First-principles data

ordered WS$_{1.5}$Te$_{0.5}$ in R3m | PBE+D3(BJ) | a: 3.238 Å | lattice parameter c: 37.58 Å
Ge$_4$P$_2$BrCl, Se$_{\mathrm{Cl}}$ in a sheet, 1 out of 4 | PBEsol | a: 3.692 Å | b-axis lattice constant: 4.404 Å | separation of the outermost nuclei along the surface normal: 8.357 Å | ⟨d⟩ from the doped site to its 2 NNs: 2.461 Å | areal strain based on area per atom: -1.001 %
GaAl$_2$N$_3$ in P3m1, S$_{\mathrm{N}}$ (site 5 of 6), 1 out of 24 | PBE | a: 3.184 Å | lattice parameter c: 15.49 Å | ⟨d⟩ from the doped site to its 4 NNs: 2.269 Å | volume change per atom: 2.992 %
defect chalcopyrite ZnIn$_2$Se$_4$ | PBEsol | a: 5.669 Å | lattice parameter c: 11.48 Å [experiment: a = 5.711, c = 11.42 Å (defect chalcopyrite, 298 K)]
cubic BaSnO$_3$ in Pm-3m | PBEsol | a: 4.135 Å [experiment: a = 4.117 Å (cubic)]
RhO2 in P42/mnm | r²SCAN | a: 4.489 Å | lattice parameter c: 3.091 Å [experiment: a = 4.486, c = 3.088 Å (powder)]
K$_2$PdBr$_4$ in P4/mmm | PBE | a: 7.541 Å | lattice parameter c: 4.431 Å | volumetric mass density: 3.324 g/cm^3 | mean nearest-neighbor separation: 2.757 Å | mean separation ⟨d⟩ between potassium and its 8 closest neighbors: 3.472 Å [experiment: a = 7.409, c = 4.309 Å (X-ray diffraction), density 3.559 g/cm³]
ordered Cd$_{0.5}$Hg$_{0.5}$Se in Pmn2$_1$, Bi$_{\mathrm{Se}}$ (next to 1 Cd and 3 Hg), dopant: Bi, 6.25% | r²SCAN | a: 4.355 Å | b-axis lattice constant: 8.732 Å | lattice parameter c: 6.255 Å | ⟨d⟩ from the doped site to its 4 NNs: 2.811 Å | volume change per atom: 1.516 %
ordered WSe$_{1.25}$Te$_{0.75}$ in P3m1, P$_{\mathrm{Se}}$ (site 2 of 5), dopant: P, 20% | PBE+D3(BJ) | a: 3.358 Å | lattice parameter c: 25.94 Å | ⟨d⟩ from the doped site to its 3 NNs: 2.396 Å | volume change per atom: -1.401 %
FeNiAs$_4$ in R-3m | PBEsol | a: 4.089 Å | lattice parameter c: 19.41 Å
güggenite (MgCu$_2$O$_3$) | PBE | a: 4.066 Å | b-axis lattice constant: 9.509 Å | lattice parameter c: 3.244 Å | volumetric mass density: 5.279 g/cm^3 | mean nearest-neighbor separation: 1.948 Å | separation of the closest pair of atoms: 1.913 Å [experiment: a = 4, b = 9.35, c = 3.19 Å (diffraction, on the paper's own axes)]
In4PAs3 in Pmm2, S substituting for As (site 1 of 2), 1 in 12 | PBEsol | a: 4.273 Å | b-axis lattice constant: 8.549 Å | lattice parameter c: 6.050 Å | ⟨d⟩ from the doped site to its 4 NNs: 2.646 Å | volume change per atom: 0.469 %
Nb$_2$MoN$_3$ in P-6m2, Ta$_{\mathrm{Nb}}$, 1 out of 8 | PBEsol | a: 2.911 Å | lattice parameter c: 8.503 Å | ⟨d⟩ from the doped site to its 6 NNs: 2.200 Å | volume change per atom: 0.040 %
ZnSiN$_2$ in R3m, Ge$_{\mathrm{Si}}$, 1 out of 7 | PBEsol | a: 3.076 Å | lattice parameter c: 15.53 Å | mean shortest interatomic distance from the doping site: 1.762 Å | volume change per atom: 1.371 %
Ir5CoAl6 in Cmmm | PBE | a: 4.241 Å | b-axis lattice constant: 12.73 Å | lattice parameter c: 5.971 Å | volumetric mass density: 12.18 g/cm^3 | mean nearest-neighbor separation: 2.563 Å | separation of the closest pair of atoms: 2.544 Å
CoCuAl in F-43m | PBEsol | a: 5.459 Å
Li$_7$VAs$_4$ in C2/c, Ge$_{\mathrm{As}}$ (site 2 of 2), 1 out of 8 | PBEsol | a: 13.32 Å | b-axis lattice constant: 6.016 Å | lattice parameter c: 11.99 Å | ⟨d⟩ from the doped site to its 8 NNs: 2.644 Å | volume change per atom: 0.845 %
Lu$_3$NbO$_7$ in Cmcm | PBE | a: 10.37 Å | b-axis lattice constant: 7.229 Å | lattice parameter c: 7.364 Å | volumetric mass density: 8.782 g/cm^3 | mean nearest-neighbor separation: 2.067 Å | mean separation ⟨d⟩ between niobium and its 6 closest neighbors: 1.969 Å
Mg2Mo3O8 in P63mc, P substituting for O (next to 1 Mg and 3 Mo), 1 in 16 | PBEsol (remark: doubtful: the cell's symmetry or starting geometry may have kept it from a lower structure) | a: 5.884 Å | lattice parameter c: 10.16 Å | ⟨d⟩ from the doped site to its 4 NNs: 2.417 Å | volume change per atom: 3.141 %
CaH$_2$O$_2$, ultrathin sheet | PBE | a: 3.629 Å | separation of the outermost nuclei along the surface normal: 4.218 Å
AgLiS in Cmcm | LDA | a: 4.545 Å | b-axis lattice constant: 6.421 Å | lattice parameter c: 7.102 Å | volumetric mass density: 4.707 g/cm^3 | mean nearest-neighbor separation: 2.370 Å | separation of the closest pair of atoms: 2.351 Å
FePI in Pmn2$_1$ | PBEsol | a: 3.538 Å | b-axis lattice constant: 5.049 Å | lattice parameter c: 5.833 Å
cubic ScN | PBE | a: 4.510 Å | volumetric mass density: 4.268 g/cm^3 | mean nearest-neighbor separation: 2.255 Å | separation of the closest pair of atoms: 2.255 Å [experiment: a = 4.496 Å (face-centred cubic), density 4.298 g/cm³ (X-ray)]
V$_2$AlO$_4$ in I4$_1$/amd, Mo$_{\mathrm{V}}$, 1 out of 8 | PBE | a: 5.859 Å | lattice parameter c: 8.322 Å | ⟨d⟩ from the doped site to its 6 NNs: 2.142 Å | volume change per atom: 0.596 %